First-principles data

Q: What does vdW-DF-cx give for NaLaW2O8 (C2)?
A: The computed widest gap near the Fermi level is 4.009 eV and the computed gap between filled and empty levels is 4.009 eV.
In experiments on NaLaW2O8 (I41/a), the optical gap is 4.07 eV (powder, UV absorption spectroscopy).

Q: What does r2SCAN give for the orthorhombic PtAuSn$_{8}$ (100) surface (#21) (t$_{film}$ = 6.4 Å) (remark: doubtful: the cells may differ in a second way, such as a distortion that only some of them made, so their differences needn't come from the stated change)?
A: The density of states within about 0.2 eV of the Fermi level is 0.325 states/eV per atom.

Task: estimate the PBE result for rhombohedral FePd (#166).
Answer: net magnetic moment 1.63 μB per atom
In the lab, Fe0.5Pd0.5 (alloy, Fm-3m) shows a saturation moment per atom of 1.604 μB.

Task: estimate the PET-OMat-S (machine-learned potential) result for wurtzite AlP (#186).
Answer: volume 20.9 Å³ per atom

Q: What does HSE06@PBE give for the (11-20) surface of MgCd2SeTe2 (P3m1) (6.8 Å film)?
A: The electron affinity is 3.51 eV.

Q: What does r2SCAN give for MnFePdNi (P4mm)?
A: The density of states within about 0.2 eV of the Fermi level is 0.548 states/eV per atom, the mean Fermi velocity is 4.493 10⁵ m/s, the spin polarisation near the Fermi level is -53.18 % and the largest spin moment on one atom is 3.799 μB.

Task: estimate the MACE-MPA-0 (machine-learned potential) result for tetragonal BNbO$_{4}$ (#141).
Answer: volume 9.2 Å³ per atom
Measurements on BNbO4 (I41/amd) find a volume of 8.81 Å³/atom (diffraction).

Q: What does PBEsol give for a Pb dopant on an In site (site 2 of 3) in monoclinic In$_{3}$Al$_{2}$P$_{4}$As (#8) (site fraction 1/9)?
A: The lattice constant a is 13.49 Å, the lattice constant b is 4.076 Å, the lattice constant c is 10.02 Å, the mean distance from the doped site to its 4 nearest neighbours is 2.701 Å and the change in volume per atom is 1.409 %.

Task: estimate the PBEsol result for the hexagonal CoAg (11$\bar{2}$0) surface (#187) (t$_{film}$ = 5.3 Å).
Answer: density of states within about 0.2 eV of the Fermi level 1.052 states/eV per atom, spin polarisation near the Fermi level -71.12 % and largest spin moment on one atom 1.827 μB

Q: What does PBEsol give for a Ti dopant on a Hf site in cubic Laves phase HfW$_{2}$ (site fraction 1/8)?
A: The density of states within about 0.4 eV of the Fermi level is 0.452 states/eV per atom.

Task: estimate the LDA result for WMoSeTeS2 (P3m1).
Answer: computed band gap 0.56 eV

Q: What does LDA give for the monoclinic ordered W$_{0.8}$Mo$_{0.2}$ (100) surface (#12) (t$_{film}$ = 19.3 Å) (remark: doubtful: it includes the strain energy of another functional's geometry)?
A: The surface energy is 4.14 J/m².

Q: What does LDA give for a neutral vacancy on the P sublattice (site 3 of 3) in monoclinic In$_{4}$Ga$_{2}$P$_{3}$As$_{3}$ (#8) (supercell of 36 atoms)?
A: The computed widest gap near the Fermi level is 0.233 eV and the computed gap between filled and empty levels is 0.000 eV.

Task: estimate the r²SCAN+SOC result for the orthorhombic ThReB$_{4}$ (010) surface (#65) (t$_{film}$ = 9.5 Å).
Answer: density of states within about 0.2 eV of the Fermi level 0.319 states/eV per atom

Task: estimate the r2SCAN result for the (11-20) surface of GeSi4C (P3m1) (5.4 Å film) (remark: doubtful: it includes the strain energy of another functional's geometry).
Answer: surface energy 0.91 J/m²

Q: What does PBEsol give for a neutral vacancy on the Zr sublattice in rhombohedral ordered Zr$_{0.2}$Ti$_{0.8}$N (#166) (supercell of 40 atoms)?
A: The mean outward shift of the defect site's first shell of neighbours is 0.029 Å and the largest shift of a host atom is 0.073 Å.